DFT results

We ran r2SCAN on CsYHgF6 (space group P312) (uniaxially strained by -1% along [0001]) (remark: without LO-TO splitting) and found that its highest zone-center phonon frequency is 447 cm-1. We ran r2SCAN+rVV10 on SnSe (tin monoselenide) (space group Fmm2) (at 1 GPa) and found that its volume is 27.5 Å³/atom. Experiment gives SnSe (Fm-3m) at ambient pressure a volume of 27.27 Å³/atom (diffraction). We ran HSE06 on V5Co (space group Cmmm) and found that its volume is 12.4 Å³/atom. We ran LDA on GaAlNP (space group R3m) and found that its lowest optical phonon at the zone centre (negative if imaginary) is 115.4 cm⁻¹. We ran PBEsol on Pb6S3SeTe2 (space group C2/m) ([010]–[100] shear strain: +5.4%) and found that its energy relative to the unstrained cell is 14.12 meV/atom and its shear stress is 2.936 GPa. We ran r2SCAN+D3(BJ)-ATM on ScGaO3 (space group Pcca) (remark: without LO-TO splitting) and found that its highest zone-center phonon frequency is 804 cm-1. When LaPt3Zn2 (space group P6/mmm) is calculated with HSEsol, the calculated band gap is 0.00 eV. When Zn2Y2Cu2As3P (space group Cm) (+1% biaxial strain in the (001) plane) is calculated with r2SCAN, the volume is 19.2 Å³/atom. When Hf3PtSe6Te2 (space group P2/m) is calculated with mBEEF (remark: doubtful: it includes the strain energy of another functional's geometry), the formation energy is -1.06 eV/atom. When Cd2Be4S3Se3 (space group P3m1) is calculated with vdW-DF3-opt2, the volume is 19.2 Å³/atom. We ran PBEsol on B20 RuGe (space group P213) (+2% uniaxial strain along [111]) (remark: without LO-TO splitting) and found that its highest zone-center phonon frequency is 300 cm-1. When 3R-MoS2 (space group R3m) (at 1 GPa) is calculated with PET-MAD-S 1.6+D3(BJ) (machine-learned potential), the lowest optical phonon at the zone centre (negative if imaginary) is 263.5 cm⁻¹. When Mg2CdSc6Zn3 (space group Cmmm) is calculated with r2SCAN+SOC (remark: doubtful: it includes the strain energy of another functional's geometry), the energy of mixing from MgSc2Zn and CdSc2Zn in the P4/mmm structure is -3.167 meV/atom. When NiCuZnAl (space group P4mm) is calculated with r2SCAN, the density of states within about 0.2 eV of the Fermi level is 0.329 states/eV per atom, the mean Fermi velocity is 8.287 10⁵ m/s, the Drude plasma energy (mean over directions) is 7.633 eV, the Drude plasma energy (in the basal plane) is 7.617 eV, the Drude plasma energy (along c) is 7.663 eV and the resistivity times mean free path, ρλ (mean over directions) is 7.882 10⁻¹⁶ Ω m². When Ta2CrIr (space group P4/mmm) (-2.4% (001) biaxial strain) is calculated with PET-OMAD-S (machine-learned potential) (remark: without LO-TO splitting), the highest zone-center phonon frequency is 265 cm-1. We ran HSE06 on Au2InGaTe4 (space group I-4) (at 8 GPa) and found that its calculated smallest direct gap is 0.640 eV. When TiZr2S2Se4 (space group C2/m) (+1.5% (010) biaxial strain) is calculated with GFN1-xTB (tight binding) (remark: doubtful: it relaxed to a cell whose proportions differ from the given one's by over 8%; without LO-TO splitting), the highest zone-center phonon frequency is 288 cm-1. We ran PET-OMAD-S (machine-learned potential) on TaNb2Ag6In3 (space group Cmmm) (remark: doubtful: the cell isn't fully relaxed) and found that its volume is 18.0 Å³/atom. We ran r2SCAN+rVV10 on NiS6F2 (space group C2/m) and found that its calculated smallest direct gap is 1.367 eV. We ran vdW-DF2 on Sr2LuFeO6 (space group Fm-3m) (remark: not the ground state) and found that its volume is 13.6 Å³/atom. When CsKAuP (space group P21/m) is calculated with HSE06, the density is 5.147 g/cm³, the mean distance to the nearest neighbour is 2.942 Å, the lattice constant a is 6.313 Å, the lattice constant b is 6.471 Å, the lattice constant c is 6.665 Å and the β of the conventional cell is 108.6 °. When TaPt2SSe5 (space group P3m1) (+1.6% (0001) biaxial strain) is calculated with r2SCAN+D3(BJ), the lowest optical phonon at the zone centre (negative if imaginary) is 21.12 cm⁻¹. When BaZrSi2O7 (space group C2) is calculated with MACE-MPA-0 (machine-learned potential), the lowest optical phonon at the zone centre (negative if imaginary) is 52.29 cm⁻¹. When RbKTl2Br3Cl (space group Pm) is calculated with r2SCAN, the formation energy is -1.59 eV/atom.